Simulation summary

Task: estimate the r2SCAN result for AgCl2Cs (#122).
Answer: volume 31.5 Å³/atom
As measured, AgCl2Cs (Cmcm) has a volume of 29.84 Å³/atom (diffraction).

Q: What does PBE give for potassium tellurite (#147)?
A: The volume is 21.4 Å³/atom.
In experiments on it, the volume is 20.11 Å³/atom (diffraction).

Task: estimate the r²SCAN+rVV10 result for I10Nb9O18 (#12).
Answer: volume 19.9 Å³/atom

Task: estimate the PBE result for Cr3CN2 (R-3m).
Answer: volume 8.1 Å³/atom

Q: What does PBEsol give for AcNi2Sn2 (#11)?
A: The volume is 20.7 Å³/atom.

Task: estimate the r2SCAN result for InTe2Y (#166).
Answer: volume 34.1 Å³/atom

Q: What does PBE give for Cu2Si2Y (#139)?
A: The volume is 15.8 Å³/atom.

Q: What does r2SCAN give for LiNi4O5 (#87)?
A: The volume is 8.7 Å³/atom.